potassium iodide (KI) [P63/mmc], at 1 GPa by GW (G₀W₀@PBE) => calculated energy band gap 5.94 eV; vs experimental value: KI (Fm-3m) at ambient pressure: band gap = 6.17 eV
BaAl2ZrO6 [I-42m] by DFT-PBEsol => average volume per atom 10.6 Å³/atom
CaZr4O8 [R-3m] by SevenNet-0 (machine-learned potential) (remark: without LO-TO splitting) => ω_max(Γ) 434 cm-1
thallium(I) hexafluorosilicate (Tl2SiF6) [Fm-3m], biaxial ε∥ = -2%, (111) plane by DFT-PBEsol => strain-induced change in total energy 1.321 meV atom⁻¹, average in-plane stress (σxx + σyy)/2 (tensile > 0) -0.594 GPa
magnesium metaniobate (MgNb2O6) [P42/mnm] by DFT-PBEsol => direction-averaged hole mass mh (harmonic mean) 1.991 mₑ
ordered WS0.5Se1.5 [P2/m] by optB88-vdW => calculated energy band gap 0.96 eV
HfW3Se8 [P1] by SCAN => N(E) within ~0.4 eV of EF 0.478 states/eV per atom
Co4Al3Fe [P4/mmm], biaxial ε∥ = +3%, (100) plane by PW91 => highest spin magnetic moment among all atomic sites 2.825 μB
InBN2 [R3] by PBE+D3(BJ) => average volume per atom 12.4 Å³/atom
ScInO3 [R3c] by DFT-PBEsol => average volume per atom 12.2 Å³/atom
TaTiS3Te [P3m1] by PBE+D3(BJ) => N(E) within ~0.2 eV of EF 0.798 states/eV per atom
Bi2Sb2Se3Te3 [R3m], biaxial ε∥ = -1%, (0001) plane by PBE+D3(BJ) => calculated energy band gap 0.24 eV
NbSiC2 [R3m] by PET-OMat-S (machine-learned potential) => C44 51.01 GPa, νH 0.308, polycrystalline P-wave velocity 7.777 km s⁻¹, transverse sound velocity vt of the polycrystalline aggregate 4.098 km s⁻¹, Debye temperature from elastic constants 588.1 K
As2GaN3 [P3m1] by MACE-MPA-0 (machine-learned potential) (remark: without LO-TO splitting) => ω_max(Γ) 610 cm-1
ordered Sn0.0625Si0.4375Ge0.5 [Cm], biaxial ε∥ = -1.2%, (100) plane by DFT-PBE => average volume per atom 22.4 Å³/atom
kesterite Ag2ZnSnTe4 by DFT-PBEsol => lattice parameter a 6.339 Å, c-axis length 12.41 Å, crystal density 6.062 g/cc, average distance from each atom to its closest neighbor 2.680 Å
beta-germanium monotelluride by DFT-PBE => average volume per atom 27.2 Å³/atom; vs experimental value: volume = 27.16 Å³/atom (diffraction)
Fe3Co2Ni [Cmmm], -0.75% biaxial strain in the (010) plane by DFT-PBE => average volume per atom 11.4 Å³/atom
W3S5Se, 2D slab, uniaxially strained by +2.25% along a shortest lattice vector, transverse dimensions unchanged by DFT-r2SCAN => calculated energy band gap 1.59 eV
FeCoPd [I4mm] by MACE-MPA-0 (machine-learned potential) (remark: doubtful: it relaxed to a cell whose proportions differ from the given one's by over 8%; without LO-TO splitting) => ω_max(Γ) 213 cm-1
Pt6Au5Zn [P-6m2], -1.6% biaxial strain in the (10-10) plane by PET-MAD-S 1.6 (machine-learned potential) => strain-induced change in total energy 6.404 meV atom⁻¹, average in-plane stress (σxx + σyy)/2 (tensile > 0) -4.052 GPa
CrS2 [P-3m1], +2.4% uniaxial strain along [1-100] by SCAN => net magnetization 0.73 Bohr magnetons per atom
ordered Sc0.5Ga0.5N [C2/m], biaxial ε∥ = +3%, (001) plane by DFT-PBE => lattice parameter a 10.63 Å, unit-cell parameter b 3.209 Å, c-axis length 5.293 Å, crystal density 5.348 g/cc, average distance from each atom to its closest neighbor 2.125 Å, minimum distance from Sc to its nearest neighbors 2.134 Å
gamma-TeO2 [P212121] by DFT-PBE => calculated energy band gap 2.89 eV; vs experimental value: TeO2 (amorphous): optical gap = 3.37 eV
Mg3ZnCd2S3Se3 [Cm], under uniaxial strain of +1.5% in the [010] direction by DFT-PBEsol => calculated energy band gap 1.54 eV
Zn3S2Se [I-4m2], -1.5% biaxial strain in the (001) plane by PET-OMAD-S (machine-learned potential) => average volume per atom 20.0 Å³/atom
ZrTa2TiSi4 [Pmm2], under uniaxial strain of +1.5% in the [010] direction by MACE-MPA-0 (machine-learned potential) => strain-induced change in total energy 1.431 meV atom⁻¹, uniaxial stress (tension positive) 1.952 GPa
HfGeSi2O8 [I-4m2] by DFT-PBE => E_f -2.48 eV per atom
nitratine (nitrate of soda), at 8 GPa by DFT (LDA) => average volume per atom 9.7 Å³/atom; vs experimental value: NaNO3 (R-3c) at ambient pressure: volume = 12.28 Å³/atom (diffraction)
Sr2EuCu8Pb3 [Pnnm] by PBE+U => average volume per atom 21.4 Å³/atom
lead zirconate titanate 50/50 (Pb2ZrTiO6) [P4mm], under uniaxial strain of +0.5% in the [110] direction by DFT-PBE => lattice parameter a 5.678 Å, c-axis length 4.412 Å, crystal density 7.581 g/cc, average distance from each atom to its closest neighbor 2.045 Å, longest Zr–X distance (X = first-shell neighbor) 2.108 Å, avg. transverse strain εT -0.350 %
YNi2Al3 [P6/mmm], biaxial ε∥ = -1.5%, (11-20) plane by DFT-PBEsol => εzz (z normal to the (11-20) plane) 1.098 %